Calculated properties

C1 Ge1 La1 Pd1 (space group P4/nmm) | r2SCAN meta-GGA | basal-plane ρe-ph at 300 K: 47.54 μΩ·cm | 300 K lattice-scattering resistivity along c: 44.85 μΩ·cm | electron-phonon mass enhancement parameter λ: 0.613 | 300 K electron mean free path: 4.798 nm
Ga1 Sb3 Zr2 (space group P-4m2) | r2SCAN meta-GGA | basal-plane ρe-ph at 300 K: 22.46 μΩ·cm | 300 K lattice-scattering resistivity along c: 150.9 μΩ·cm | electron-phonon mass enhancement parameter λ: 0.409 | 300 K electron mean free path: 8.066 nm
Zr4Ga2CN (space group P-3m1) | r2SCAN meta-GGA | basal-plane ρe-ph at 300 K: 27.68 μΩ·cm | 300 K lattice-scattering resistivity along c: 52.91 μΩ·cm | electron-phonon mass enhancement parameter λ: 0.358 | 300 K electron mean free path: 7.450 nm
Hf2 Rh1 Zr1 (space group P4/mmm) | r2SCAN meta-GGA | basal-plane ρe-ph at 300 K: 44.84 μΩ·cm | 300 K lattice-scattering resistivity along c: 55.32 μΩ·cm | 300 K electron mean free path: 2.725 nm
Ca1 Y3 (space group P-6m2) | r2SCAN meta-GGA (remark: doubtful) | basal-plane ρe-ph at 300 K: 184.4 μΩ·cm | 300 K lattice-scattering resistivity along c: 427.1 μΩ·cm | electron-phonon mass enhancement parameter λ: 0.405 | 300 K electron mean free path: 1.797 nm
Al2 Ba1 Ir1 Rh1 (space group I-4m2) | r2SCAN meta-GGA | basal-plane ρe-ph at 300 K: 23.34 μΩ·cm | 300 K lattice-scattering resistivity along c: 27.14 μΩ·cm | electron-phonon mass enhancement parameter λ: 0.105 | 300 K electron mean free path: 31.99 nm
Cu1 Ir1 Nb2 (space group P4/mmm), using the Nb2IrPd cell parameters | DFT (PBEsol) | basal-plane ρe-ph at 300 K: 23.77 μΩ·cm | 300 K lattice-scattering resistivity along c: 36.41 μΩ·cm | electron-phonon mass enhancement parameter λ: 0.945 | 300 K electron mean free path: 3.228 nm
IrO2 (space group P42/mnm), +3% uniaxial strain along [001], other dimensions held | DFT (PBEsol) | basal-plane ρe-ph at 300 K: 7.657 μΩ·cm | 300 K lattice-scattering resistivity along c: 11.64 μΩ·cm | electron-phonon mass enhancement parameter λ: 0.155 | 300 K electron mean free path: 15.42 nm; vs observed: unstrained IrO2 (rutile, P42/mnm): resistivity 28 μΩ cm (single crystal, in the basal plane, 300 K, resistivity), resistivity 49 μΩ cm (single crystal, along c, 300 K, resistivity)